Simulation summary

We ran PBE+D3(BJ) on monoclinic niobium tetrachloride (NbCl₄) (C2/m) and found that its lattice constant a is 11.74 Å, its lattice constant b is 6.796 Å and its lattice constant c is 8.191 Å. Experimentally, it has b = 6.823 Å (X-ray diffraction, on the paper's own axes).
When a (112̄0) slab of trigonal Al₂InN₃ (P3m1) (4.9 Å slab) is calculated with HSE06@PBE, the computed band gap is 1.83 eV.
We ran DFT-PBE on Ni_Si in orthorhombic GePd₂Si (Pmc2₁) (substitution level 1/8) and found that its density of states within about 0.4 eV of the Fermi level is 0.336 states/eV per atom.
We ran RPBE on the (11-20) surface of In2PSb (R3m) (8.9 Å film) (remark: doubtful: it includes the strain energy of another functional's geometry) and found that its surface energy is 0.27 J/m².
We ran DFT-PBEsol on a (101) slab of L10 iron platinum (8.7 Å slab) and found that its mean distance to the nearest neighbour is 2.605 Å, its distance between the film's outermost nuclei is 6.494 Å and its shortest distance between two atoms is 2.604 Å.
We ran DFT-PBEsol on CsTlF3 (Fm-3m) and found that its computed band gap is 2.11 eV.
When a neutral Ga vacancy (site 7 of 7) in InGa7As8 (P1) (32-atom cell, from the pure elements) is calculated with PBEsol+D3 (remark: doubtful: it includes the strain energy of another functional's geometry), the formation energy is 2.89 eV.
When CsNiCl3-type cesium cadmium bromide is calculated with TPSS, the computed smallest direct gap is 3.192 eV. Measurements on it find an optical gap of 4.1 eV (experimental value quoted from earlier work).
We ran DFT-PBE on a neutral La interstitial in LaFeSi (P4/nmm) (24-atom cell, from the pure elements) (remark: doubtful: it includes the strain energy of another functional's geometry) and found that its formation energy is 3.35 eV.
We ran vdW-DF-C09 on cubic Laves phase V₂Zr and found that its density of states within about 0.4 eV of the Fermi level is 1.931 states/eV per atom.
When rhombohedral GaO₃Sc (R3̄) is calculated with r²SCAN+rVV10, the volume is 10.6 Å³ per atom.
When a (110) slab of zinc-blende GeSi (H-terminated 11.8 Å slab) is calculated with DFT-PBEsol, the surface energy relative to the bulk and H2 molecules is 0.244 J/m².
We ran DFT-PBEsol on AlB2N3 (P3m1) and found that its formation energy is -1.09 eV per atom.
We ran DFT-r2SCAN on a (001) slab of rock-salt silver chloride (8.2 Å slab) and found that its mean distance to the nearest neighbour is 2.743 Å, its distance between the film's outermost nuclei is 5.670 Å and its shortest distance between two atoms is 2.713 Å.
We ran PW91 on a (0001) slab of hexagonal HfZr₃ (P6₃/mmc) (10.2 Å slab) (remark: doubtful: it includes the strain energy of another functional's geometry) and found that its surface energy is 1.63 J/m².
When NbWS3Se (P3m1) is calculated with GFN1-xTB (tight binding), the density of states within about 0.4 eV of the Fermi level is 0.530 states/eV per atom.
We ran DFT-r2SCAN on V_Sr⁰ in trigonal BaO₃Sr₂ (P3̄m1) (pure-element reservoirs, 24-atom supercell) (remark: doubtful: it includes the strain energy of another functional's geometry) and found that its formation energy is 8.03 eV.
We ran DFT-PBE on the (010) surface of Ga3PAsSb (Cm) (4.1 Å film) and found that its electron affinity is 3.77 eV.
When a (112̄0) slab of trigonal GaIn₂Sb₃ (P3m1) (4.5 Å slab) is calculated with AM05, the electron affinity is 3.54 eV.
When a (010) slab of orthorhombic titanium monosilicide (TiSi) (Cmmm) (8.2 Å slab) is calculated with r²SCAN+rVV10 (remark: doubtful: it includes the strain energy of another functional's geometry), the surface energy is 1.43 J/m².
We ran PET-OMat-S+D3(BJ) (machine-learned potential) on Sb_Mo in monoclinic MoS₂Te₂W (Cm) (substitution level 1/6) and found that its substitution energy is 3.85 eV.
We ran DFT (LDA) on trigonal BeS₃Zn₂ (P3m1) and found that its electron effective mass is 0.21 electron masses.
We ran DFT-PBEsol on a (001) slab of tetragonal gallium bismuthide (GaBi) (P4/nmm) (14.1 Å slab) (remark: doubtful) and found that its density of states within about 0.2 eV of the Fermi level is 0.296 states/eV per atom.
When a (100) slab of tetragonal Ge₂LaNi₂ (I4/mmm) (8.3 Å slab) is calculated with PW91, the computed band gap is 0.00 eV. Experimentally, bulk Ge2LaNi2 (I4/mmm) has a band gap of 0 eV (a metal, no gap).